Experimentally, Cl3MnTl (phase not stated) has an ordered moment of 4.7 μB (for Mn, 77 K).
Q: What does r²SCAN give for cubic perovskite Cl3MnTl?
A: The spin moment of Mn is 4.38 μB.

In experiments on CaN2Si (Pbca), a = 5.123, b = 10.207, c = 14.823 Å (150 K, X-ray diffraction, on the paper's own axes).
Q: What does r²SCAN give for alpha-CaN2Si?
A: The lattice constant a is 5.121 Å, the lattice constant b is 10.196 Å and the lattice constant c is 14.788 Å.

When AlAs (F-43m) is measured, a = 5.661 Å (zincblende, 298 K).
Task: estimate the rVV10 result for zinc-blende AlAs (space group F-43m).
Answer: lattice constant a 5.754 Å

Experimentally, NTi (Fm-3m) has a longitudinal speed of sound of 9.4 km/s (Brillouin scattering), a transverse speed of sound of 5.72 km/s (Brillouin scattering) and a Debye temperature of 636 K (rock-salt (B1)).
Q: What does OFR2 give for rock-salt NTi (space group Fm-3m)?
A: The longitudinal speed of sound is 10.2 km/s, the transverse speed of sound is 6.05 km/s and the Debye temperature is 942 K.

Measurements on BrLi (Fm-3m) find a shear modulus of 15.02 GPa (NaCl structure, polycrystal, 298 K, Voigt-Reuss-Hill average of single-crystal constants, from single-crystal elastic constants), a Young's modulus of 37.67 GPa (NaCl structure, polycrystal, 298 K, Voigt-Reuss-Hill average of single-crystal constants, from single-crystal elastic constants), a Poisson's ratio of 0.267 (single crystal, 300 K), a C11 of 39.4 GPa (rocksalt) and a C12 of 18.7 GPa (NaCl structure, single crystal, 298 K, adiabatic, ultrasonic).
Task: estimate the HSE result for rock-salt BrLi (space group Fm-3m).
Answer: isotropic shear modulus 17.1 GPa, isotropic Young's modulus 42.3 GPa, isotropic Poisson's ratio 0.235, elastic constant C11 44.0 GPa, elastic constant C12 17.9 GPa and elastic constant C13 17.9 GPa

When Br3CsPb (Pnma) is measured, the volume is 39.66 Å³/atom (293 K, diffraction).
Task: estimate the HSE06+D3 result for orthorhombic Br3CsPb.
Answer: volume 38.6 Å³ per atom

Q: What does revPBE+D3 give for full-Heusler HfNi2Sn (space group Fm-3m)?
A: The formation energy is -0.55 eV per atom.

Q: What does HSE give for trigonal Br2Co (space group P-3m1) (on the r2SCAN+D3 structure) (remark: on the structure from r²SCAN+D3)?
A: The electronic permittivity is 4.07.

Q: What does vdW-DF3-opt2 give for tetragonal EuGeLi2S4 (space group I-42m)?
A: The net magnetic moment is 0.87 μB per atom.

Experimentally, O4Os (C2/c) has a formation enthalpy of -93.4 kcal/mol, or -0.81 eV/atom (yellow, c II, 298 K).
Q: What does revTPSS give for monoclinic O4Os (space group C2/c)?
A: The formation energy is -0.86 eV per atom.

Q: What does vdW-DF3-opt2 give for Rb2CuCl4 (space group Cmce)?
A: The isotropic shear modulus is 8.44 GPa, the isotropic Young's modulus is 22.0 GPa, the isotropic Poisson's ratio is 0.301, the elastic constant C11 is 47.3 GPa, the elastic constant C12 is 13.9 GPa and the elastic constant C13 is 13.7 GPa.

Measurements on B6O (R-3m) find a bulk modulus of 181 GPa.
Q: What does rev-vdW-DF2 give for rhombohedral B6O (space group R-3m)?
A: The bulk modulus is 229 GPa.